ordered Ta0.5Nb0.5V2N3 (space group Amm2, no. 38) | r2SCAN | V–neighbour distance averaged over the 6 closest atoms 2.101 Å
C2SiTi (space group P6_3mc, no. 186), (11-20) face, thickness t = 8.1 Å | PBE | surface energy σ 1.9 J m⁻²
MoPt2-type Ni2V, (110) face, thickness t = 10.2 Å | r2SCAN | work function φ 4.9 eV
WMoS2Se2 (space group Pm) | rVV10 | compression modulus 54 GPa
CrB-type ScSi (space group Cmcm, no. 63), (100) face, thickness t = 7.9 Å | PBE | average DOS within approximately ±0.2 eV of the Fermi level 0.946 states/eV per atom
HfMgN2 (space group I-42d, no. 122), Ga(Hf) defect, 1 out of 8 | PBE | cell parameter a 4.825 Å | c 9.668 Å | average nearest-neighbor distance at the 4-coordinate dopant site 2.002 Å | per-atom volume change ΔV/V_0 -1.286 %
NbS4V (space group P-6m2, no. 187), Ti(V) defect, 1 out of 4 | SevenNet-0 (machine-learned potential) (remark: doubtful: it includes the strain energy of another functional's geometry) | substitution energy E_sub -1.1 eV
cubic Laves phase Zn2Zr, neutral B(i) defect, 24-atom host supercell | LDA | average DOS within approximately ±0.4 eV of the Fermi level 0.770 states/eV per atom
TaNbN2 (space group Pmm2), C substituting for N (next to 2 Nb and 4 Ta), 1 in 16 | LDA | cell parameter a 2.847 Å | lattice constant b 2.922 Å | c 5.064 Å | average nearest-neighbor distance at the 6-coordinate dopant site 2.208 Å | per-atom volume change ΔV/V_0 0.259 %
Na4O8SSe (space group F222, no. 22) | PBE | speed of sound (shear waves, polycrystal) 2.695 km s⁻¹ | Debye temperature derived from elastic moduli 371.3 K
ordered Hf0.5Zr0.5Se2 (space group C2/m, no. 12), 2D sheet, 2 monolayers | PBE0@PBE (remark: doubtful: the step to a band edge, which was taken from another method's bands, may not hold here) | calculated lowest direct bandgap 1.783 eV
GeLuNbO8Si (space group I-4m2, no. 119) | r2SCAN | speed of sound (shear waves, polycrystal) 3.992 km s⁻¹ | Debye temperature derived from elastic moduli 592.6 K
CIn2Te (space group R3m, no. 160), neutral V(C) defect, 28-atom host supercell | PBE | mean radial shift ⟨Δr⟩ of the defect's first neighbours (negative if inward) 0.102 Å | maximum host-atom displacement 0.889 Å
C2NNb2Ta4 (space group P1, no. 1) | PBE (remark: doubtful: it includes the strain energy of another functional's geometry) | alloy formation enthalpy from the Cm parent compounds Ta4Nb2N3 and Ta4Nb2C3 -14.29 meV atom⁻¹
LiZn, (111) film, about 11 Å thick, with Au for the outermost Li | PBEsol+D3(BJ) | work function φ 4.5 eV
Al2CoCu (space group P4/mmm, no. 123) | PBEsol | average DOS within approximately ±0.4 eV of the Fermi level 0.432 states/eV per atom | spin polarization P close to the Fermi level -0.57 % | highest spin moment of any atom 0.380 Bohr magnetons
Bi3SbSe2Te4 (space group Cm, no. 8), Mn(Bi) defect (site 3 of 3), 1 out of 9 | PBE+D3(BJ) (remark: doubtful) | net spin magnetization integrated over the cell 3.993 Bohr magnetons
2H-Ag | r2SCAN | cell volume per atom 17 Å³ per atom; vs experiment: volume = 17.81 Å³/atom (diffraction)
Mo2Nb (space group Fmmm, no. 69) | PBEsol | average DOS within approximately ±0.2 eV of the Fermi level 0.535 states/eV per atom | mean carrier speed at the Fermi energy 7.794 10⁵ m/s
MgCdCl4 (space group C2/m), sheet, 1 layer | PBE+D3(BJ) | E_f -1.6 eV atom⁻¹
Ge7Si6Sn (space group R3, no. 146), neutral V(Si) defect (site 1 of 2), 28 atoms per supercell, pure elements as reference | LDA | ΔE_f 2.8 eV
ordered MoSe1.75S0.25, 2D sheet | PBEsol (remark: doubtful) | ionization potential (IP) 5.3 eV
wurtzite SeZn (space group P6_3mc, no. 186), (10-10) face, thickness t = 13.8 Å | PBEsol | electron affinity 4.0 eV; vs experiment: SeZn (F-43m): electron affinity = 4.09 eV (approximate value)
PdSe2 (space group Pa-3), (010) surface, 6.3 Å film | PET-OMat-S (machine-learned potential) | surface energy σ 0.2 J m⁻²